DFT results

HISS gives rhombohedral ordered Cd$_{0.2}$Zn$_{0.8}$Se (R3m) a calculated smallest valence-to-conduction band gap at the same k-point of 2.372 eV. Measurements on Cd0.2Zn0.8Se (alloy, zincblende, F-43m) find a band gap of 2.37 eV (film, 300 K, spectroscopic ellipsometry).
GAM predicts that tetragonal Na$_{2}$GeN$_{2}$ (I4/mmm) (remark: without LO-TO splitting) has a highest Γ-point phonon frequency of 921 cm^-1.
B3LYP predicts that tetragonal NaAgZnSnS$_{4}$ (I$\bar{4}$) has a calculated energy band gap of 2.2 eV.
r2SCAN meta-GGA predicts that cubic FeTaF$_{6}$ (Fm$\bar{3}$m) (uniaxial strain ∥ [001]: -2%) has a total magnetic moment per atom of 0.4 μB per atom.